First-principles data

| formula | symmetry | case | functional | remark | result | measured |
|---|---|---|---|---|---|---|
| tetragonal Fe<sub>2</sub>As | P4/nmm | - | r2SCAN | - | ρ<sub>calc</sub> 7.94 g/cm^3; cohesion energy 3.98 eV atom⁻¹ | - |
| Na2MgMn4Cl13 | C2/m | - | r2SCAN+U | - | largest local moment 4.42 μ_B; spontaneous magnetization 0.47 T; ferromagnetic stabilization energy relative to the lowest competing magnetic order 11 meV per magnetic atom | - |
| Zr5AlSb3 | P63/mcm | - | r2SCAN | - | ρ<sub>calc</sub> 7.37 g/cm^3; signed distance to the hull of all other phases (positive above) -17 meV/atom; cohesion energy 5.21 eV atom⁻¹; electronic DOS g(E<sub>F</sub>) 0.46 per eV per atom | - |
| B2 KF | - | start: r²SCAN | GW (G₀W₀@r2SCAN) | - | computed E<sub>gap</sub> 11.21 eV | KF (rocksalt, Fm-3m): band gap 10.9 eV (80 K, direct, Γ15(3/2)-Γ1 interband threshold, optical absorption) |
| KTl2CrO4 | Imm2 | - | r2SCAN+U | - | computed E<sub>gap</sub> 0.00 eV | - |
| tetragonal iron titanium nitride FeTiN<sub>2</sub> | I4<sub>1</sub>/amd | - | r2SCAN | - | V/N 9.5 Å3/atom | - |
| rhombohedral sodium tungsten nitride NaW<sub>2</sub>N<sub>3</sub> | R3m | - | r2SCAN | - | magnetic moment per atom 0.00 μ_B/atom | - |
| CrMoCl6 | P-31m | - | HSE06 | - | ΔE<sub>f</sub> -1.28 eV atom⁻¹ | - |
| tetragonal CrSeCl | I4<sub>1</sub>md | - | PBE | - | computed E<sub>gap</sub> 1.14 eV | - |
| orthorhombic cobalt germanide CoGe<sub>2</sub> | Cmce | - | PBEsol | - | ρ<sub>calc</sub> 8.07 g/cm^3; electronic DOS g(E<sub>F</sub>) 0.37 per eV per atom | CoGe2 (face-centered orthorhombic): density 7.5 g/cm³ |
| monoclinic neodymium manganese rhenium oxide NdMnReO<sub>6</sub> | Pc | - | r2SCAN+U | - | V/N 13.2 Å3/atom | - |
| Cs3RhO3 | P-1 | - | r2SCAN | the magnetic order is undecided | largest local moment 0.98 μ_B; spontaneous magnetization 0.14 T; ferromagnetic stabilization energy relative to the lowest competing magnetic order 0.2 meV per magnetic atom | - |
| CsTa(PO4)2 | P-3 | - | r2SCAN | - | ΔE<sub>f</sub> -2.69 eV atom⁻¹ | - |
| La2MgIrO6 | P21/c | - | r2SCAN | - | largest local moment 0.46 μ_B; spontaneous magnetization 0.09 T; ferromagnetic stabilization energy relative to the lowest competing magnetic order 2 meV per magnetic atom | ordered moment 0.6 μB (for Ir, new refinement of earlier neutron powder data) |
| monoclinic La<sub>4</sub>O<sub>4</sub>Se<sub>3</sub> | Cm | ISPIN = 1 | r2SCAN+rVV10 | - | ΔE<sub>f</sub> -3.16 eV atom⁻¹ | - |
| trigonal BaSr<sub>2</sub>CdSi<sub>2</sub>O<sub>8</sub> | P-3 | - | HSE06 | - | magnetic moment per atom 0.00 μ_B/atom | - |
| tetragonal silver copper vanadium telluride Ag<sub>2</sub>CuVTe<sub>4</sub> | P-42m | - | r2SCAN | - | magnetic moment per atom 0.00 μ_B/atom | - |
| orthorhombic magnesium zirconium niobium nitride MgZrNb<sub>2</sub>N<sub>4</sub> | Pnnm | - | r2SCAN | - | computed E<sub>gap</sub> 0.00 eV | - |
| orthorhombic intermetallic TaZnAl | Imma | - | r2SCAN | - | magnetic moment per atom 0.00 μ_B/atom | - |
| orthorhombic Fe<sub>2</sub>BrF<sub>5</sub> | Amm2 | - | r2SCAN+U | - | ρ<sub>calc</sub> 3.60 g/cm^3; signed distance to the hull of all other phases (positive above) 38 meV/atom | - |
| trigonal potassium yttrium cadmium telluride KYCd<sub>2</sub>Te<sub>4</sub> | P-3m1 | - | r2SCAN+rVV10 | - | magnetic moment per atom 0.00 μ_B/atom | - |
| monoclinic actinium copper technetium oxide Ac<sub>2</sub>CuTcO<sub>6</sub> | P2<sub>1</sub>/c | element: Tc | PBEsol+U+V | - | mean linear-response U 4.77 eV; mean linear-response V (metal–ligand) 0.96 eV; d-orbital contribution to the valence band maximum from PBEsol+U+V 24 % | - |
| orthorhombic tungsten molybdenum oxide WMoO<sub>4</sub> | Cmmm | - | r2SCAN+U | - | magnetic moment per atom 0.67 μ_B/atom | - |
| orthorhombic lithium silver oxide Li<sub>3</sub>AgO<sub>2</sub> | Ibam | - | r2SCAN | - | ρ<sub>calc</sub> 4.26 g/cm^3; signed distance to the hull of all other phases (positive above) 86 meV/atom; cohesion energy 3.68 eV atom⁻¹ | - |
| cubic Sc<sub>3</sub>AsSe<sub>3</sub> | Pm-3m | - | HSE06 | - | computed smallest valence-to-conduction band separation at the same k-point 0.24 eV | - |
| tetragonal magnesium manganese telluride MgMnTe<sub>2</sub> | P-4m2 | - | r2SCAN+rVV10 | - | magnetic moment per atom 0.00 μ_B/atom | - |
| half-Heusler LiCdP | F-43m | - | r2SCANh | - | magnetic moment per atom 0.00 μ_B/atom | - |
| Ba2ThO4 | P21/c | no spin | r2SCAN | - | ρ<sub>calc</sub> 6.74 g/cm^3; cohesion energy 6.42 eV atom⁻¹ | - |
| triclinic Co<sub>4</sub>Ge<sub>2</sub>P<sub>7</sub>S<sub>3</sub> | P1 | - | r2SCAN | - | ε<sub>d</sub> of occupied Co states -2.65 eV | - |
| cubic nickel manganese fluoride NiMnF<sub>6</sub> | Pn-3 | - | r2SCAN+U | - | largest local moment 2.57 μ_B; spontaneous magnetization 0.60 T; ferromagnetic stabilization energy relative to the lowest competing magnetic order 11 meV per magnetic atom | NiMnF6 (phase not stated): saturation moment per atom 0.569 μB (4.2 K) |
| tetragonal La<sub>5</sub>P<sub>2</sub>S<sub>3</sub> | I4/mmm | - | r2SCAN | - | ΔE<sub>f</sub> -2.23 eV atom⁻¹ | - |
| orthorhombic cobalt arsenide CoAs | Pnma | - | r2SCAN+rVV10 | - | magnetic moment per atom 0.17 μ_B/atom | - |